First-principles data

1. IrPb (space group No. 221): r²SCAN ρ 17.30 g/cc, ⟨dNN⟩ 2.920 Å, a 3.372 Å, shortest distance between lead and a neighbouring atom 2.920 Å
2. TaVCN (space group P3m1): SevenNet-0 (machine-learned potential) V/N 10 Å^3/atom
3. BeAu₄O₆ (space group No. 166): PBE V/N 15 Å^3/atom
4. NiAs-type CrSb, +2% uniaxial strain along [11-20], other dimensions held: WC net spin moment 1.4 μ_B/atom
5. Ta3Mo3Ga2C4 (space group P3m1), on the lattice of Ta3Mo3Al2C4: PBE N(E) within ~0.4 eV of EF 0.429 states/eV per atom
6. MgI₂ (space group No. 186): PBE+D3(BJ) ρ 4.589 g/cc, ⟨dNN⟩ 2.911 Å, a 4.122 Å, lattice parameter c 13.68 Å, mean bond length between the Mg site and its 6 nearest neighbours 2.911 Å; vs measured: MgI2 (P-3m1): density = 4.4 g/cm³
7. NiVAs₂ (space group No. 31), +1.6% uniaxial strain along [100]: PBEsol a 3.421 Å, lattice parameter b 5.511 Å, lattice parameter c 6.118 Å, ρ 7.471 g/cc, ⟨dNN⟩ 2.394 Å, smallest first-neighbour distance of nickel 2.405 Å
8. TiO2 (space group P42/nmc): SevenNet-l3i5 (machine-learned potential) V/N 10 Å^3/atom; vs measured: TiO2 (P42/mnm): volume = 10.39 Å³/atom (diffraction)
9. FeNiB (space group No. 46), at 16 GPa: PET-OMat-S (machine-learned potential) V/N 8 Å^3/atom
10. SrRuO3 (space group I4/mcm): PBE net spin moment 0.4 μ_B/atom; vs measured: SrRuO3 (orthorhombic distorted perovskite (GdFeO3 type), Pnma): saturation moment per atom = 0.28 μB (high-field magnetization)
11. YNi2Si2 (space group I4/mmm), +2.25% biaxial strain in the (001) plane, other dimensions held: PBEsol ⟨dNN⟩ 2.464 Å, smallest first-neighbour distance of silicon 2.307 Å, maximum distance from Si to its first-shell neighbors 2.448 Å
12. PdO₂ (space group No. 225): PBEsol V/N 10 Å^3/atom
13. Hf₃Fe₆Sn₂C (space group No. 164): PBEsol V/N 13 Å^3/atom
14. InGa₂N₃ (space group No. 186): GFN1-xTB (tight binding) elastic stiffness coefficient c44 34.43 GPa, Poisson's ratio (Hill) 0.299, empirically estimated Vickers hardness 6.362 GPa, longitudinal acoustic velocity (polycrystalline average) 5.056 km/s, vt (polycrystal) 2.709 km/s, elastic Debye temperature θD 371.2 K
15. ε-Ag3Sn (space group Pmmn), +0.75% uniaxial strain along [100]: PBE calculated energy gap 0.0 eV; vs measured: unstrained Ag3Sn (Pmmn): band gap = 0 eV (a metal, no gap)
16. Cu3AsSe3 (space group R3c): r²SCAN heat of formation -0.1 eV atom⁻¹; vs measured: Cu3AsSe3 (phase not stated): formation enthalpy = -151.5 kJ/mol (298 K, EMF)
17. InSb, +2% uniaxial strain along [001]: PBE+D3(BJ) (remark: without LO-TO splitting) top zone-centre optical mode 172 cm⁻¹; vs measured: unstrained InSb (F-43m): highest zone-centre phonon = 179.5 cm⁻¹ (300 K, THz-TDS and far-FTIR reflectivity)
18. ZrSnS4 (space group Cmmm): AM05 heat of formation -0.8 eV atom⁻¹
19. Cd₃Zn₃C₂S₂ (space group No. 35): PBE V/N 18 Å^3/atom
20. PbGe (space group No. 216), on the lattice of SnGe: LDA (remark: without LO-TO splitting) top zone-centre optical mode 211 cm⁻¹
21. ordered CoGe₀.₂₅Si₀.₇₅ (space group No. 146), +1% uniaxial strain along [11-20]: r²SCAN V/N 11 Å^3/atom
22. InLi3O2 (space group Cmme): SevenNet-0 (machine-learned potential) (remark: doubtful: it relaxed to a cell whose proportions differ from the given one's by over 8%) V/N 14 Å^3/atom
23. L12 Fe₃Ni, -2.4% biaxial strain in the (111) plane: PBEsol N(E) within ~0.2 eV of EF 1.494 states/eV per atom, degree of spin polarisation around EF 28.82 %, maximum spin magnetic moment on a single atom 1.635 μ_B, avg. in-plane stress (+ = tension) -11.77 GPa
24. B1 YN: LDA V/N 14 Å^3/atom; vs measured: volume = 14.50 Å³/atom (diffraction)
25. ordered SnS₀.₅Te₀.₅ (space group No. 12): PBE heat of formation -0.3 eV atom⁻¹
26. IrV₂NbO₈ (space group No. 12): SCAN N(E) within ~0.4 eV of EF 0.288 states/eV per atom, degree of spin polarisation around EF 93.95 %, maximum spin magnetic moment on a single atom 1.153 μ_B
27. GaS, ultrathin sheet: PW91 IP 6.3 eV
28. Ti₂Nb₃VN₆ (space group No. 8), -2% biaxial strain in the (001) plane: PET-OMat-S (machine-learned potential) V/N 10 Å^3/atom
29. RuSi (space group No. 198), on the lattice of FeSi: HSEsol (remark: doubtful: the step to a band edge, which was taken from another method's bands, may not hold here) calculated minimum direct energy gap 0.901 eV; vs measured: unstrained RuSi (P213): band gap = 0.31 eV (activated resistivity)
30. pyrite IrS₂: PBEsol lowest Γ-point phonon frequency excluding acoustic modes (imaginary reported as negative) 84.06 cm⁻¹
31. RuNiAl₂ (space group No. 123), -0.8% uniaxial strain along [001]: PBE N(E) within ~0.2 eV of EF 0.352 states/eV per atom, mean Fermi velocity ⟨vF⟩ 5.302 10⁵ m/s, energy relative to the unstrained structure 0.689 meV/atom, uniaxial tensile stress (negative in compression) -2.091 GPa
32. AuC6 (space group P6/mmm), at 6 GPa: GFN1-xTB (tight binding) (remark: doubtful: it relaxed to a cell whose proportions differ from the given one's by over 8%) N(E) within ~0.2 eV of EF 0.287 states/eV per atom